sarcopside-type nickel phosphate, ion: Cu, by: interstitial, directions: 1 by a search for hops corrected in HSE06 (with a learned potential, which alone relaxed some or all structures) -> migration barrier for interstitial Cu along the easiest path, by HSE06 2.18 eV
cesium yttrium zinc telluride (CsYZnTe₃) (Cmcm) by an optimally tuned hybrid (PBE-based) -> tuned share of exact exchange at short range 37.6 %, spread of the Wannier function that it's tuned on 3.22 Å²
yttrium borate (Pnma) by r2SCAN meta-GGA -> volume 12.0 Å³ per atom [measured: YBO3 (Cmcm): volume 10.89 Å³/atom (diffraction)]
Fe-Ir compound FeIr₂ (Immm) by r2SCAN meta-GGA -> shear modulus 140 GPa, Young's modulus 360 GPa
perovskite YGaO₃, (121) face by r2SCAN+rVV10 -> surface energy 1.68 J/m²
titanium zinc germanide (Ti₄ZnGe₇) (I4̄m2), (114) face by DFT-LDA -> surface energy 1.59 J/m²
Ga2SiTe (I-42d) by r2SCANh -> volume 25.7 Å³ per atom
ordered Mg₀.₂₅Cd₀.₇₅S (P4̄3m), (310) face by r2SCAN meta-GGA (remark: perhaps lowered by a distortion) -> surface energy 0.67 J/m²